Calculated properties

With r2SCAN+rVV10, we obtain for the 237Np Mössbauer spectrum of Cs3Ca2NpS6 (C2/m) a Np isomer shift relative to NpAl2 of -20 mm/s. With r2SCAN, we obtain for CuNiCo4S8 (F-43m) a Cu 3d contribution to N(E_F) in states per eV per Cu atom of 0.21, a Ni 3d contribution to N(E_F) in states per eV per Ni atom of 1.21, a Co 3d contribution to N(E_F) in states per eV per Co atom of 0.42 and a S 3p contribution to N(E_F) in states per eV per S atom of 0.31. With r2SCAN+rVV10, we obtain for CeTe (Fm-3m) a V/N of 32.9 Å3/atom. Experiment gives it a volume of 31.95 Å³/atom (diffraction). Calculations on Li4NpO5 (I4/m) with r2SCAN+U yield a shortest Np–O distance of 2.00 Å and a shortest Li–O distance of 2.02 Å.